According to DFT-LDA, triclinic Ca2CrP3 in P-1 (-1% equibiaxial strain in (001)) has an average DOS within approximately ±0.4 eV of the Fermi level of 0.446 states/eV per atom.

At the LC-ωPBE level, Si-III shows an average volume per atom of 17.7 A^3/atom. In the lab, it shows a volume of 18.26 Å³/atom (diffraction).

According to DFT (PBEsol), tetragonal FeCo2PtN in P4/mmm has an average DOS within approximately ±0.2 eV of the Fermi level of 0.851 states/eV per atom, a degree of spin polarisation around E_F of -59.07 %, a maximum local spin moment of 2.577 Bohr magnetons, an E_MCA (positive: easy axis, negative: easy plane) of -0.055 meV/atom, a MAE density (easy axis if positive) of -0.825 MJ/m³ and a local orbital moment on the most magnetic species of 0.035 Bohr magnetons.

According to r2SCAN meta-GGA, beta-SrGeP2O8 (remark: doubtful) has a m_h* (harmonic average over directions) of 1.927 m_0.

According to r2SCAN meta-GGA, orthorhombic Mn5Pd in Amm2 has an average DOS within approximately ±0.2 eV of the Fermi level of 1.220 states/eV per atom.

At the mBEEF level, trigonal Bi2Te3 in P-3m1 (-2% equibiaxial strain in (0001)) shows a m_h* (harmonic average over directions) of 0.431 m_0. In experiments on unstrained Bi2Te3 (R-3m), the hole mass is 0.2 m_e (300 K).

At the DFT (PBEsol) level, orthorhombic Ga2AlB2N5 in Imm2 ([010]–[001] shear strain: +5.4%) (remark: doubtful) shows a m_h* (harmonic average over directions) of 0.821 m_0.

At the DFT (PBEsol) level, rhombohedral In3Al2As2Sb3 in R3m (remark: without LO-TO splitting) shows an ω_max(Γ) of 306 cm-1.